Calculations on trigonal BaZn2Cl6 [#162] with a hybrid's calculation of manganese's light (HSE06 ΔSCF on r²SCAN+U's structure, scaled to measurement) yield a luminescence energy of divalent manganese of 1.91 eV.